Computed values

GeSi3C3Sn (R3m, no. 160), (11-20) face, film 8.4 angstroms in thickness; LDA (remark: doubtful: it includes the strain energy of another functional's geometry); surface energy: 1.32 J/m²
HgKAs (P6_3/mmc, no. 194), (11-20) face, film 4.5 angstroms in thickness; r²SCAN; theoretical band gap: 1.39 eV; vs expt.: bulk HgKAs (P63/mmc): band gap = 0.14 eV (single crystal, thermal activation fit of resistivity)